Computed values

Q: What does GLLB-SC give for zinc blende HfC (uniaxial [001] strain of -1.5%) (remark: doubtful)?
A: The harmonic mean of the directional hole effective masses is 0.834 m₀.

Q: What does WC give for Hf2SrBaO6 (Fm-3m, #225) (remark: doubtful)?
A: The harmonic mean of the directional hole effective masses is 1.196 m₀.

Task: estimate the r²SCAN result for ZnY2P2Br2 (R3m, #160) (using the Y2CdP2Br2 cell parameters) (remark: doubtful).
Answer: harmonic mean of the directional hole effective masses 8.953 m₀

Task: estimate the TPSS result for LaAs3O8 (Cm, #8) (remark: doubtful).
Answer: harmonic mean of the directional hole effective masses 3.492 m₀

Q: What does GGA-PBE give for Sn2K2AsSb (P3m1, #156) (remark: doubtful: the gap is so narrow that the bands may be inverted)?
A: The harmonic mean of the directional hole effective masses is 0.326 m₀.

Q: What does LDA give for AlBNAs (R3m, #160) (remark: doubtful: the gap is so narrow that the bands may be inverted)?
A: The harmonic mean of the directional hole effective masses is 0.320 m₀.

Q: What does optB88-vdW give for ZrBaS3 (P3m1, #156)?
A: The harmonic mean of the directional hole effective masses is 0.944 m₀, the G_VRH is 17.43 GPa, the Young's modulus E in the Hill approximation is 47.85 GPa, the stiffness matrix element C11 is 89.43 GPa and the stiffness matrix element C12 is 70.38 GPa.
As measured, ZrBaS3 (Pnma) has a Young's modulus of 84.2 GPa (single crystal, nanoindentation).

Q: What does GGA-PBEsol give for gamma-Y2Si2O7 ((001)-plane biaxial strain: -0.75%)?
A: The harmonic mean of the directional hole effective masses is 2.168 m₀, the E_strain is 1.092 meV atom⁻¹ and the average in-plane stress (tensile positive) is -1.745 GPa.

Q: What does GGA-PBE give for Al2GaN3 (I4/mmm)?
A: The harmonic mean of the directional hole effective masses is 0.715 m₀.

Task: estimate the GGA-PBE result for a sheet of Zr2SSe3.
Answer: harmonic mean of the directional hole effective masses 0.169 m₀

Task: estimate the rev-vdW-DF2 result for WMo3S4Se4 (Pm) (-2% biaxial strain in the (001) plane).
Answer: harmonic mean of the directional hole effective masses 1.134 m₀, E_strain 12.63 meV atom⁻¹ and average in-plane stress (tensile positive) -5.264 GPa

Q: What does GGA-PBE give for Ge2STe (Cm) (+2% biaxial strain in the (001) plane, other dimensions held)?
A: The harmonic mean of the directional hole effective masses is 0.321 m₀, the E_strain is 4.581 meV atom⁻¹ and the average in-plane stress (tensile positive) is 1.383 GPa.

Task: estimate the GLLB-SC result for rock salt MgS.
Answer: harmonic mean of the directional hole effective masses 0.581 m₀

Q: What does SCAN give for KAs4O6I (P6/mmm, #191) ((0001)-plane biaxial strain: +0.5%)?
A: The harmonic mean of the directional hole effective masses is 1.113 m₀.

Task: estimate the WC result for matlockite-type BaFCl (P4/nmm, #129) (at 4.5 GPa).
Answer: harmonic mean of the directional hole effective masses 1.295 m₀

Q: What does WC give for SnSi5 (P21/m) (+1% biaxial strain in the (001) plane) (remark: doubtful: the gap is so narrow that the bands may be inverted)?
A: The harmonic mean of the directional hole effective masses is 0.233 m₀.

Q: What does WC give for ZrGe2N4 (R3m, #160) (uniaxial [0001] strain of -1.5%) (remark: doubtful)?
A: The harmonic mean of the directional hole effective masses is 1.096 m₀.

Task: estimate the PBE+U result for Ti2CaPbO6 (I-42m, #121) (remark: doubtful).
Answer: harmonic mean of the directional hole effective masses 1.368 m₀

Q: What does GGA-PBEsol give for GeSi2N4 (R3m, #160) (at 4 GPa)?
A: The harmonic mean of the directional hole effective masses is 0.837 m₀.

Task: estimate the PBE+D3(BJ) result for TaYIBr7 (P1, #1) (remark: doubtful).
Answer: harmonic mean of the directional hole effective masses 1.343 m₀

Q: What does PBE+D3 give for HgPbTe2 (P3m1, #156) (remark: doubtful: the gap is so narrow that the bands may be inverted)?
A: The harmonic mean of the directional hole effective masses is 0.382 m₀.

Q: What does r²SCAN give for SnGeSi10 (Cm) (-3% biaxial strain in the (100) plane, other dimensions held)?
A: The harmonic mean of the directional hole effective masses is 0.213 m₀, the E_strain is 29.26 meV atom⁻¹ and the average in-plane stress (tensile positive) is -7.762 GPa.

Q: What does r²SCAN give for Mo2S3Se (P3m1)?
A: The harmonic mean of the directional hole effective masses is 0.806 m₀.

Task: estimate the GGA-PBE result for CaSrTi2O6 (P4mm) (+1.5% biaxial strain in the (001) plane) (remark: doubtful).
Answer: harmonic mean of the directional hole effective masses 1.422 m₀

Q: What does r²SCAN give for HfZrPb2O6 (Pmm2, #25) ((001)-plane biaxial strain: -1%) (remark: doubtful)?
A: The harmonic mean of the directional hole effective masses is 0.578 m₀.

Q: What does revPBE+D3(BJ) give for Cu6Hg3As4S12 (R3) (+1% uniaxial strain along [0001])?
A: The harmonic mean of the directional hole effective masses is 0.300 m₀ and the applied uniaxial stress (σ > 0 for tension) is 0.732 GPa.

Task: estimate the rev-vdW-DF2 result for a two-dimensional crystal of MoWO6 (+1% uniaxial strain along the shortest lattice vector).
Answer: harmonic mean of the directional hole effective masses 1.138 m₀, E_strain 0.991 meV atom⁻¹ and uniaxial stress (tension positive) 1.736 N/m

Task: estimate the GGA-PBE result for monoclinic NbAlO4 ((100)-plane biaxial strain: +1.5%) (remark: doubtful).
Answer: harmonic mean of the directional hole effective masses 3.166 m₀

Task: estimate the GGA-PBE result for Y2GeSiO7 (Cm, #8) (uniaxial [001] strain of -1.5%) (remark: doubtful).
Answer: harmonic mean of the directional hole effective masses 2.748 m₀

Task: estimate the LDA (VWN) result for TaScO4 (P-4m2, #115).
Answer: harmonic mean of the directional hole effective masses 1.302 m₀

Q: What does LAK give for Ta2O5 (Cm, #8) (+0.75% [001]/[010] shear strain)?
A: The harmonic mean of the directional hole effective masses is 2.310 m₀.

Task: estimate the mBJ result for Ge3Si3N8 (P-6, #174) ((0001)-plane biaxial strain: -2.25%).
Answer: harmonic mean of the directional hole effective masses 1.520 m₀